[DFT (r2SCAN)] Cu3ScO3 in Pccm: E_f = -1.61 eV atom⁻¹
[DFT (r2SCAN)] Ti2NbAl2 in P2_1/m: net spin moment = 0.00 Bohr magnetons per atom
[r2SCAN+rVV10] La2FeS4 in P2/c: cell volume per atom = 24.2 A^3/atom
[r2SCAN+rVV10] ScC3N5 in P-1: E_f = -0.51 eV atom⁻¹
[DFT (r2SCAN)] Sc3Co4Pd2In3 in P-3m1: largest local moment = 1.57 μ_B, magnetization = 0.00 T, magnitude of the spin polarization at the Fermi level = 0.00 %, lowest energy among non-FM spin configurations, referenced to FM = -67 meV per magnetic atom
[DFT (r2SCAN)] Ta10Au in I4/mmm: E_f = -0.02 eV atom⁻¹
[DFT (r2SCAN)] LaCu3O6 in I41/a: density = 5.73 g cm⁻³, decomposition energy (negative if stable) = 56 meV per atom, atomisation energy per atom = 4.66 eV atom⁻¹
[DFT (r2SCAN)] K3Ni3Ta3SiO17 in P3m1: density = 6.53 g cm⁻³, atomisation energy per atom = 5.64 eV atom⁻¹
[DFT (r2SCAN)] NbO2F in R-3m: bulk modulus B0 = 71 GPa [experiment: NbO2F (alloy, Pm-3m): bulk modulus 24.8 GPa (synchrotron X-ray diffraction in a diamond anvil cell)]
[DFT (r2SCAN)] MgF2 in P-6m2: net spin moment = 0.00 Bohr magnetons per atom
[DFT (r2SCAN)] Hf6CrMn3Ga2N2 in Ima2: density = 11.07 g cm⁻³, decomposition energy (negative if stable) = 26 meV per atom, atomisation energy per atom = 5.54 eV atom⁻¹, N(EF) = 0.46 per eV per atom
[DFT (r2SCAN)] CuTiNbO5 in P2_1: net spin moment = 0.00 Bohr magnetons per atom
[PBEsol+DMFT at 600 K with a fixed double counting] TaMoCo4Zn2 in P4/mmm, double counting: fixed, bands: pbesol, kelvin: 600: relative DMFT spectral weight of the magnetic ions at the poorer gap edge (taken as 0 for no gap or a gap set by a wide band) = 0.00 %
[r2SCAN+rVV10] BiSbF in P2_1/c: E_f = -1.15 eV atom⁻¹
[DFT (r2SCAN)] Mg3SbP in R3c: bulk modulus B0 = 48 GPa
[the RPA on formation and cohesion (on r2SCAN's orbitals)] MgB2C2 in Cmce: formation energy in the random phase approximation = -0.26 eV atom⁻¹, RPA atomization energy per atom = 5.61 eV atom⁻¹